Calculated properties

FeMnCaGe2(100) surface [I-4m2, #119], 7.7 Å film
functional: HSE06 hybrid DFT
remark: doubtful
work function: 3.83 eV

Ca5Zn2Al [Fmmm], neutral Zn-on-Al antisite, 32-atom cell, from the pure elements
functional: DFT (PBEsol)
defect formation energy: 0.15 eV

YZrP2 [R-3m], (10-10) surface, 8.8 Å film
functional: r2SCAN meta-GGA
density of states within about 0.2 eV of the Fermi level: 0.458 states/eV per atom

ordered Cd0.5Hg0.5S0.5Se0.25Te0.25 [Amm2, #38]
functional: Stillinger-Weber (force field)
volume: 27.7 Å³/atom

HfTiO4 [Pnc2], neutral Ti vacancy, 24-atom cell
functional: HSE06 hybrid DFT
mean outward shift of the defect site's first shell of neighbours: 0.299 Å
largest shift of a host atom: 0.564 Å

InY4Se3 [I4/mmm, #139], sulfur at the selenium position (site 2 of 2), 1 in 15
functional: TASK
density of states within about 0.4 eV of the Fermi level: 0.254 states/eV per atom

AgCuF3 [Pnma], (001) surface, 5.5 Å film
functional: DFT (PBEsol)
mean distance to the nearest neighbour: 1.970 Å
distance between the film's outermost nuclei: 4.514 Å
shortest distance between two atoms: 1.828 Å

PdIrBaO6 [P312, #149], neutral interstitial barium, 27-atom cell, from the pure elements
functional: r2SCAN meta-GGA
defect formation energy: -3.85 eV

TiZr2GeO8 [C2/m, #12]
functional: DD-r2SCANH
calculated widest gap near the Fermi level: 3.742 eV
calculated gap between filled and empty levels: 3.742 eV

Rh3Ca2P [R-3m, #166], palladium at the rhodium position, 1 in 12
functional: r2SCAN+rVV10
substitution energy: -0.18 eV

Ba12Sr10CaMg [C2/m]
functional: DFT (PBEsol)
remark: doubtful: it relaxed to a cell whose proportions differ from the given one's by over 8%
calculated band gap: 0.00 eV

Pd3Ta2(110) surface [I4/mmm, #139], 6.0 Å film
functional: HSE06 hybrid DFT
work function: 4.31 eV

ordered Hf0.6Ti0.4N(001) surface [I4/mmm, #139], 11.0 Å film
functional: r2SCAN meta-GGA
work function: 2.09 eV

Co2Ni7 [P-31m], (11-20) surface, 6.4 Å film
functional: HSE06 hybrid DFT
remark: doubtful: the run may have ended in a false, metastable or unconverged electronic or spin state
density of states within about 0.2 eV of the Fermi level: 0.259 states/eV per atom
spin polarisation near the Fermi level: -18.82 %
largest spin moment on one atom: 2.143 μB

AlIn3N4 [Pm-3m]
functional: PBEsol+D3(BJ)
remark: doubtful: it includes the strain energy of another functional's geometry
energy of formation: -0.15 eV/atom

CaZr3N4 [P63/mmc], Hf substituting for Zr (site 2 of 2), 1 in 18
functional: r2SCAN+SOC
density of states within about 0.4 eV of the Fermi level: 0.242 states/eV per atom

PtCu6 [R-3]
functional: HSE06 hybrid DFT
density of states within about 0.2 eV of the Fermi level: 0.225 states/eV per atom

AlSrSi2 [P-3m1, #164], neutral aluminum vacancy defect, 32-atom cell, from the pure elements
functional: HSE06 hybrid DFT
remark: doubtful: it includes the strain energy of another functional's geometry
defect formation energy: 2.79 eV

Pt2MoSe4STe [P1, #1]
functional: MACE-MPA-0 (machine-learned potential)
remark: doubtful: it includes the strain energy of another functional's geometry
energy of formation: -0.33 eV/atom

HfB12(001) surface [Fm-3m, #225], 7.3 Å film
functional: DFT (PBEsol)
density of states within about 0.2 eV of the Fermi level: 0.213 states/eV per atom

LuH2Br [R-3m, #166]
functional: BEEF-vdW
lowest optical phonon at the zone centre (negative if imaginary): 39.43 cm⁻¹

melilite-type MgSr2Si2O7
functional: r2SCAN meta-GGA
lattice constant a: 8.013 Å
lattice constant c: 5.163 Å
expt.: a = 8.01, c = 5.164 Å (powder X-ray diffraction)

ordered YZn2Ga0.5Al1.5 [P-4m2, #115], neutral yttrium vacancy defect, 30-atom cell
functional: HSE06 hybrid DFT
density of states within about 0.4 eV of the Fermi level: 0.270 states/eV per atom

CoY3Te(110) surface [P2_1/m, #11], 3.5 Å film
functional: DFT (PBEsol)
density of states within about 0.2 eV of the Fermi level: 1.046 states/eV per atom

AuCaBa2(11-20) surface [R3m, #160], 6.7 Å film
functional: r2SCAN+SOC
work function: 2.47 eV

ordered Sc0.4In0.2Al0.4N(010) surface [Imm2, #44], 4.4 Å film
functional: HSE06 hybrid DFT
mean distance to the nearest neighbour: 2.094 Å
distance between the film's outermost nuclei: 2.499 Å
shortest distance between two atoms: 1.988 Å

Ga7PdY2 [P4mm, #99]
functional: BEEF-vdW
density of states within about 0.4 eV of the Fermi level: 0.313 states/eV per atom

TaMo6 [I4/mmm], (100) surface, 4.7 Å film
functional: HISS
remark: doubtful: it includes the strain energy of another functional's geometry
surface energy: 3.94 J/m2

CaLa2HfO6 [R3], V substituting for Hf, 1 in 4
functional: r2SCAN+D3(BJ)-ATM
substitution energy: 3.54 eV

VSe2 [P6_3/mmc, #194]
functional: mBEEF
density of states within about 0.4 eV of the Fermi level: 0.374 states/eV per atom
spin polarisation near the Fermi level: 80.55 %
largest spin moment on one atom: 1.530 μB

Co2MnTa [Fm-3m, #225], molybdenum at the manganese position, 1 in 8
functional: r2SCAN+rVV10
substitution energy: 1.18 eV

Cu2Te [Cmcm, #63]
functional: r2SCAN+rVV10
volume: 19.4 Å³/atom